Computed values

Formula; Space group; Case; experiment; Functional; Remark; Highest zone-center phonon frequency [cm⁻¹]
Mg2La2Ag3AuIn2; C2; -; -; SevenNet-0 (machine-learned potential); without LO-TO splitting; 205
Rb3Al2GaBi3H3; R3; +1% uniaxial strain along [1-100]; -; SevenNet-0+D3(BJ) (machine-learned potential); without LO-TO splitting; 1581
Hf2MoN; Immm; -; -; DFT (r2SCAN); without LO-TO splitting; 714
MgHg6Te7; R3m; +1.6% uniaxial strain along [0001]; -; DFT (PBEsol); without LO-TO splitting; 249
YIn2GaN4; P-42m; -; -; hybrid DFT (HSE06); without LO-TO splitting; 637
Ce3AlN; Pm-3m; -; -; MACE-MPA-0 (machine-learned potential); without LO-TO splitting; 329
Cd2OSe; I-42d; -; -; WC; without LO-TO splitting; 434
InGaAlSb3; Cm; -; -; DFT (r2SCAN); without LO-TO splitting; 311
La2Rh4NiPdB2; I4/mmm; -1.5% uniaxial strain along [001]; -; MACE-MPA-0 (machine-learned potential); without LO-TO splitting; 539
sodium lutetium sulfide; R-3m; +1.5% biaxial strain in the (0001) plane; -; DFT (r2SCAN); without LO-TO splitting; 282
NiAlGe; F-43m; at 12 GPa; -; DFT (LDA); without LO-TO splitting; 335
RbBa2O6At; R-3; -; -; HISS+SOC; without LO-TO splitting; 690
ZrNi2Hg3; P6/mmm; -; -; DFT (r2SCAN); without LO-TO splitting; 260
BaIrCl6; R-3m; -; -; DFT (PBEsol); without LO-TO splitting; 365
LiCdPTe4; I-4; -0.8% uniaxial strain along [110]; -; DFT (PBEsol); without LO-TO splitting; 353
magnesium telluride; R3m; +0.5% biaxial strain in the (0001) plane; -; DFT (r2SCAN); without LO-TO splitting; 272
TiGe2O6; P-31m; on the lattice of ZrGe2O6; -; DFT (PBEsol); without LO-TO splitting; 647
CsRb2MgCl5; Immm; on the lattice of CsRb2MgBr5; -; DFT (r2SCAN); without LO-TO splitting; 233
HfV5C3N3; P3m1; -; -; MACE-MPA-0 (machine-learned potential); without LO-TO splitting; 626
Hf3S4Te2; C2/m; -2% biaxial strain in the (100) plane; -; rVV10; without LO-TO splitting; 319
Mo3Ir; Pm-3n; -2% uniaxial strain along [111]; -; hybrid DFT (HSE06); without LO-TO splitting; 222
pseudocubic Si3P4; P-43m; -; Si3P4 (P-43m): highest zone-centre phonon 494 cm⁻¹ (nanostructure, infrared absorption); MACE-MPA-0 (machine-learned potential); without LO-TO splitting; 439
Cu6BSn2; Fm-3m; -; -; GAM; without LO-TO splitting; 552
MnPd2PtO6; Cmmm; -0.75% biaxial strain in the (001) plane; -; DFT (r2SCAN); without LO-TO splitting; 721
GeSi8C; R3m; +1.5% biaxial strain in the (10-10) plane; -; PET-OMat-S (machine-learned potential); without LO-TO splitting; 710
indium monosulfide; Pnnm; -3% biaxial strain in the (010) plane; unstrained InS (Pnnm): highest zone-centre phonon 317.6 cm⁻¹ (single crystal, 300 K, Raman scattering); DFT (PBEsol); "doubtful: it relaxed to a cell whose proportions differ from the given one's by over 8%; without LO-TO splitting"; 309
TlGa2AlAs4; I-42m; -; -; hybrid DFT (HSE06); without LO-TO splitting; 372
Na2HgS2; I4/mmm; -; -; DFT (PBEsol); without LO-TO splitting; 372
Ag3CuCl4; I-42m; +3.6% biaxial strain in the (100) plane; -; hybrid DFT (HSE06); without LO-TO splitting; 211
NaFeS3; R-3; -2% biaxial strain in the (0001) plane; -; PET-MAD-S 1.6 (machine-learned potential); "doubtful: it relaxed to a cell whose proportions differ from the given one's by over 8%; without LO-TO splitting"; 420
CaSbO2Cl; P21/m; +2% biaxial strain in the (001) plane; -; DFT (r2SCAN); without LO-TO splitting; 652
tellurium dioxide; C2/c; -; TeO2 (P41212): highest zone-centre phonon 786 cm⁻¹ (at 85 K, by Raman scattering, on a single crystal); rev-vdW-DF2; without LO-TO splitting; 626